Simulation summary

According to DFT-HSE06, γ-lithium metaborate has a theoretical least direct gap of 9.30 eV, a density of 2.91 g/cm³ and an energy above competing phases of -19 meV/atom. When LiBO2 (P21/c) is measured, the optical gap is 7.56 eV (vacuum-UV transmission cutoff) and the density is 2.18 g/cm³. According to DFT-HSE06, M'-yttrium orthotantalate has a theoretical least direct gap of 6.12 eV and a theoretical band gap with spin-orbit coupling of 5.69 eV. In experiments on YTaO4 (P2/c), the optical gap is 5.1 eV (at an unstated temperature, from absorption and luminescence, on a powder). In experiments on YTaO4 (C2/c), the band gap is 5.0 eV (transmittance). At the DFT-HSE06 level, Rb6PtGe2O2S6 (P-1) shows a theoretical least direct gap of 3.42 eV and a theoretical band gap with spin-orbit coupling of 3.35 eV. At the DFT-HSE06 level, tetragonal ZrRa<sub>2</sub>Si<sub>2</sub>O<sub>8</sub> (#100) shows a theoretical least direct gap of 6.04 eV and a theoretical band gap with spin-orbit coupling of 5.84 eV. According to r2SCANh, rhombohedral ScAcO<sub>3</sub> (#167) has a theoretical least direct gap of 5.54 eV, a theoretical band gap with spin-orbit coupling of 5.51 eV, a density of 7.71 g/cm³ and an energy above competing phases of 7 meV/atom. According to DFT-HSE06, B1 zinc monoxide has a theoretical least direct gap of 3.96 eV. In the lab, ZnO (P63mc) shows a band gap of 3.35 eV (300 K). At the r2SCAN+rVV10 level, orthorhombic HgCs<sub>2</sub>GeTe<sub>4</sub> (#70) shows a theoretical least direct gap of 0.84 eV. At the DFT-HSE06 level, MgPo (P63mc) shows a theoretical least direct gap of 1.90 eV. According to r2SCAN+U, orthorhombic NpHgO<sub>4</sub> (#65) has a theoretical least direct gap of 1.82 eV. At the DFT-r2SCAN level, monoclinic Ti<sub>3</sub>PbO<sub>7</sub> (#5) shows a theoretical least direct gap of 2.90 eV and a theoretical band gap with spin-orbit coupling of 2.39 eV. At the DFT-HSE06 level, cubic Ti<sub>5</sub>Cu<sub>12</sub>O<sub>16</sub> (#197) shows a theoretical least direct gap of 3.53 eV, a density of 3.11 g/cm³ and an energy above competing phases of 91 meV/atom. At the DFT-HSE06 level, monoclinic Ba<sub>2</sub>Te<sub>7</sub>O<sub>16</sub> (#3) shows a theoretical least direct gap of 2.80 eV and a density of 4.64 g/cm³. At the DFT-HSE06 level, monoclinic CuKS<sub>2</sub> (#15) shows a theoretical least direct gap of 2.10 eV. According to DFT-HSE06, orthorhombic WTaCuSe<sub>4</sub> (#31) has a theoretical least direct gap of 1.42 eV. According to DFT-HSE06, cubic BiTlLiNa (#216) has a theoretical least direct gap of 0.26 eV. According to DFT-HSE06, Be3SiAs2Te2 (P-4m2) has a theoretical least direct gap of 1.48 eV and a theoretical band gap with spin-orbit coupling of 1.21 eV.